1. L21 CuAuZn$_2$: PBE energy of formation -0.15 eV per atom
2. Na$_3$NiSbO$_5$ [No. 12]: r2SCAN energy of formation -1.71 eV per atom
3. ScBC [No. 194]: PBE energy of formation -0.60 eV per atom
4. Cs2PbHgF6 [Fm-3m]: HSE06 energy of formation -2.31 eV per atom
5. LaCoO3 [P-1]: HSE06 energy of formation -2.46 eV per atom [measured: LaCoO3 (R-3c): formation enthalpy -1232 kJ/mol, or -2.554 eV/atom (powder, 298.15 K, acid solution calorimetry)]
6. YScSe$_2$ [No. 166], spin polarisation off: r2SCAN energy of formation -1.90 eV per atom
7. monoclinic K$_2$TeBr$_6$: HSEsol energy of formation -1.10 eV per atom
8. Mn$_2$CoCuAs$_2$ [No. 122]: r2SCAN energy of formation -0.22 eV per atom
9. MgNi$_3$Be$_2$ [No. 191]: r2SCAN energy of formation -0.20 eV per atom
10. Ti$_2$MoCo$_9$ [No. 160]: r2SCAN energy of formation -0.04 eV per atom
11. NiRhSe$_2$ [No. 164]: r2SCAN energy of formation -0.31 eV per atom
12. Cs$_2$PtN$_2$ [No. 71]: r2SCAN+rVV10 energy of formation -0.08 eV per atom
13. BaAu2O4 [I41/a]: r2SCAN energy of formation -1.21 eV per atom
14. NiAlB [No. 62]: PBE energy of formation -0.26 eV per atom
15. Na$_2$TiO$_3$ [No. 44]: r2SCAN+rVV10 energy of formation -2.67 eV per atom [measured: Na2TiO3 (cubic, Fm-3m): formation enthalpy -1552.7 kJ/mol (298 K)]
16. rutile-type FeO$_2$: r2SCAN+U energy of formation -1.27 eV per atom
17. cinnabar (HgS): HSEsol energy of formation -0.25 eV per atom [measured: formation enthalpy -58.2 kJ/mol (α (cinnabar), 298 K)]
18. Cs$_2$KTaS$_4$ [No. 198]: HSE06 energy of formation -1.39 eV per atom
19. Pd$_6$Al$_2$B [No. 189]: r2SCAN energy of formation -0.61 eV per atom
20. RbMgRhI$_6$ [No. 74]: r2SCAN+rVV10 energy of formation -0.79 eV per atom
21. BaPtSb [No. 194]: r2SCAN+rVV10 energy of formation -1.06 eV per atom
22. CsBiF$_6$ [No. 148]: r2SCAN+rVV10 energy of formation -2.45 eV per atom
23. Li$_5$Ni$_2$NbO$_8$ [No. 13]: r2SCAN energy of formation -2.07 eV per atom
24. SrMgHgSn [No. 216]: r2SCAN energy of formation -0.46 eV per atom